Pb2Pd6Sc (P-62m); PBEsol; density of states within about 0.4 eV of the Fermi level: 0.341 states/eV per atom; shear modulus (Hill average): 36.45 GPa; Young's modulus (Hill average): 100.1 GPa; elastic constant C11: 203.4 GPa; elastic constant C12: 117.8 GPa; elastic constant C13: 103.9 GPa
Hf5C4N, slab model of the (100) surface, ~11 Å thick ({310} of the parent cubic lattice); r²SCAN; density of states within about 0.2 eV of the Fermi level: 0.120 states/eV per atom
sodium bisulfide (R3m); r²SCAN; computed band gap: 3.94 eV
(11-20)-oriented InZnZr4C2 surface (P-6m2), slab thickness = 8.3 Å; r²SCAN; work function: 3.04 eV
(11-20)-oriented CoLiNa2H6 surface (P-3m1), slab thickness = 7.5 Å; HISS; computed band gap: 4.43 eV
Ru3Co2Cu (Amm2); PET-OMat-S (machine-learned potential); shear modulus (Hill average): 98.79 GPa; Young's modulus (Hill average): 254.0 GPa; Poisson's ratio (Hill average): 0.286; longitudinal speed of sound in a polycrystal: 5.552 km/s; transverse speed of sound in a polycrystal: 3.042 km/s; elastic Debye temperature: 434.4 K
(110)-oriented NbTi2CN2 surface (I4/mmm), slab thickness = 8.6 Å; PBEsol; density of states within about 0.2 eV of the Fermi level: 0.451 states/eV per atom
3R beta-CuCNS (R3m), Te_Cu defect, sublattice concentration 1/8; r²SCAN; computed widest gap near the Fermi level: 1.190 eV; computed gap between filled and empty levels: 0.387 eV; vs experiment: undoped CuCNS (beta, hexagonal (rhombohedral), R3m): band gap = 3.6 eV (powder, UV-visible absorption)
AlGa6InN8 (P3m1), Va_Ga⁰ defect (site 1 of 6), supercell size: 48 atoms; r²SCAN; computed widest gap near the Fermi level: 0.210 eV; computed gap between filled and empty levels: 0.000 eV
RhSbSe4 (C2/m), two-dimensional (2D) nanosheet, 1-layer; r²SCAN (remark: doubtful: it includes the strain energy of another functional's geometry); formation energy: -0.38 eV/atom
CdCaPH (P6_3mc); PET-MAD-S 1.6 (machine-learned potential); volume: 19.0 Å³/atom
Cu3PS2Se2 (Pmn21), Te substituting for Se (site 1 of 2), 1 in 8; HSE03; computed widest gap near the Fermi level: 1.201 eV; computed gap between filled and empty levels: 1.201 eV